Simulation summary

Task: estimate the PET-OMAD-S+D3(BJ) (machine-learned potential) result for ordered CdBr0.25Cl1.75 (Pm).
Answer: heat of formation -1.2 eV/atom

Q: What does DFT (PBEsol) give for CsIBr2 (P6_3/mmc)?
A: The static dielectric constant is 6.

Q: What does HSE03 give for GeSnSSe (R-3m)?
A: The mean atomic volume is 23 Å³/atom.

Task: estimate the WC result for L12 Pt3Mn (Pm-3m) (-1.6% biaxial strain parallel to (110)).
Answer: DOS within ~0.2 eV of EF 0.809 states/eV per atom, mean Fermi speed 4.060 10⁵ m/s, spin polarisation near the Fermi level 27.03 % and maximum site-projected spin moment 3.738 μB
When unstrained Pt3Mn (Cu3Au type, Pm-3m) is measured, the ordered moment is 3.64 μB (for Mn).

Q: What does PET-MAD-S 1.6 (machine-learned potential) give for Mo3N (P-6m2)?
A: The lowest zone-centre optic mode frequency (negative when imaginary) is 37.52 1/cm.

Q: What does hybrid DFT (HSE06) give for PbRb2Se2O8 (R-3m)?
A: The computed E_gap is 5.3 eV.

Task: estimate the optB88-vdW result for Sc2SnSe4 (C2/m).
Answer: heat of formation -1.4 eV/atom

Q: What does DFT (PBEsol) give for AuCu2SbSe4 (I-42m)?
A: The C33 is 81.20 GPa, the C44 is 24.06 GPa, the ω_max(Γ) of the simulation cell is 201.8 1/cm, the Poisson's ratio (Hill) is 0.384, the polycrystalline longitudinal sound velocity is 3.667 km/s and the speed of sound (shear waves, polycrystal) is 1.591 km/s.

Q: What does hybrid DFT (HSE06) give for TiBaS3 (R-3c)?
A: The computed smallest direct gap is 0.711 eV.
In experiments on TiBaS3 (quasi-1D hexagonal, P63cm), the band gap is 0.35 eV (polarised infrared transmission).

Task: estimate the DFT (r2SCAN) result for AuRh2Zr (P4/mmm).
Answer: heat of formation -0.7 eV/atom

Task: estimate the DFT (PBEsol) result for HfMg6O8 (Fm-3m).
Answer: average ε∞ 3.409, directionally averaged long-wavelength refractive index 1.846 and refractive index difference ne − no 0.000

Q: What does DFT (r2SCAN) give for Cu8Ir (I4/mmm)?
A: The heat of formation is 0.0 eV/atom.

Task: estimate the DFT (r2SCAN) result for Cd2ZnSe3 (Cc).
Answer: mass density 5.479 g/cm3, average nearest-neighbor distance ⟨dNN⟩ 2.522 Å, a-axis length 7.306 Å, unit cell dimension b 12.71 Å, c 7.283 Å and conventional-cell β 109.1 degrees

Q: What does r²SCAN+SOC give for In2GaTe2Se (P-3m1) (+3% biaxial strain in the (11-20) plane, other dimensions held) (remark: doubtful)?
A: The DOS within ~0.2 eV of EF is 0.426 states/eV per atom.

Q: What does DFT (r2SCAN) give for InIrFeTi (F-43m) (remark: without LO-TO splitting)?
A: The ω_max(Γ) is 235 1/cm.

Task: estimate the HSEsol result for ordered Si0.5Sn0.5 (C2/c).
Answer: computed E_gap 0.7 eV

Q: What does DFT (PBEsol) give for In2PdLaSi (Imm2)?
A: The lowest zone-centre optic mode frequency (negative when imaginary) is 37.09 1/cm.

Task: estimate the hybrid DFT (HSE06) result for WMnO4 (P-1) (remark: not the ground state).
Answer: magnetic moment 0.8 μB per atom

Task: estimate the DFT (PBEsol) result for Bi2SrBaO2Se3 (Cm).
Answer: mean atomic volume 25 Å³/atom

Q: What does HISS give for Mo2Ti2C3 (C2/m)?
A: The mean atomic volume is 11 Å³/atom.

Q: What does DFT (r2SCAN) give for BaPdAlGa (R3m) (on the lattice of BaPdZnGa)?
A: The DOS within ~0.2 eV of EF is 0.687 states/eV per atom, the mean Fermi speed is 3.836 10⁵ m/s, the ħω_p (directional average) is 4.128 eV, the free-carrier plasma energy in the ab plane is 4.586 eV, the product of resistivity and electron mean free path, averaged over directions is 16.32 10⁻¹⁶ Ω m² and the basal-plane ρλ is 15.85 10⁻¹⁶ Ω m².

Task: estimate the DFT (r2SCAN) result for InCdCrF6 (P312).
Answer: mean atomic volume 17 Å³/atom

Task: estimate the GAM result for RaBaSe2 (Pmmm) (3:3 superlattice).
Answer: heat of formation -1.7 eV/atom

Q: What does PET-OMat-S (machine-learned potential) give for ZrRu3Si2 (P6/mmm) (remark: without LO-TO splitting)?
A: The ω_max(Γ) is 464 1/cm.

Task: estimate the DFT (PBEsol) result for CsNaCdTe2 (I-4m2).
Answer: computed E_gap 1.1 eV

Q: What does HSEsol give for Sn2HgBeAs4 (I-42m)?
A: The computed smallest direct gap is 0.497 eV.

Task: estimate the DFT (PBEsol) result for ordered MnFe2Al0.5In2.5 (I4/mmm).
Answer: DOS within ~0.4 eV of EF 0.962 states/eV per atom, spin polarisation near the Fermi level -54.90 %, ω_max(Γ) of the simulation cell 284.5 1/cm and maximum site-projected spin moment 3.247 μB

Task: estimate the GFN1-xTB (tight binding) result for AlIn3NP3 (Cm) ([001], [010] shear strain component = +5.4%).
Answer: lowest zone-centre optic mode frequency (negative when imaginary) 42.51 1/cm

Q: What does DFT (r2SCAN) give for CuNi2Hf (P4/mmm)?
A: The basal-plane ρλ is 11.45 10⁻¹⁶ Ω m² and the bulk resistivity × MFP, c direction is 34.59 10⁻¹⁶ Ω m².

Task: estimate the MACE-MPA-0+D3(BJ) (machine-learned potential) result for BiAsSe (C2/m) (pressure: 1 GPa) (remark: without LO-TO splitting).
Answer: ω_max(Γ) 194 1/cm

Task: estimate the BLYP result for CuPtW (P-6m2).
Answer: heat of formation 0.0 eV/atom

Task: estimate the r²SCAN+rVV10 result for InNi2F8 (C2/m) (using the Pd2InF8 cell parameters) (remark: without LO-TO splitting).
Answer: ω_max(Γ) 585 1/cm